DFT results

Task: estimate the r2SCAN meta-GGA result for Cu4Cd2Ge2SeSTe6 in Cm.
Answer: volume 27 Å³/atom

Q: What does PET-OMat-S (machine-learned potential) give for Ni2Se3 in R-3c?
A: The volume is 17 Å³/atom.

Q: What does DFT (PBEsol) give for TaNb2Mo3 in Cmm2?
A: The volume is 16 Å³/atom.

Task: estimate the DFT (PBEsol) result for Hf4GeSi in I422.
Answer: volume 19 Å³/atom

Task: estimate the SevenNet-l3i5 (machine-learned potential) result for V2CuNi5 in Cmmm.
Answer: volume 11 Å³/atom

Task: estimate the PET-OMat-S (machine-learned potential) result for FeP in C2/m.
Answer: volume 12 Å³/atom
In the lab, FeP (Pna21) shows a volume of 11.65 Å³/atom (diffraction).

Q: What does DFT (PBEsol) give for Y3Ag2PdSi2Ge in Amm2?
A: The volume is 19 Å³/atom.

Q: What does PET-MAD-S 1.6 (machine-learned potential) give for Sn2Pb3STe4 in Imm2?
A: The volume is 33 Å³/atom.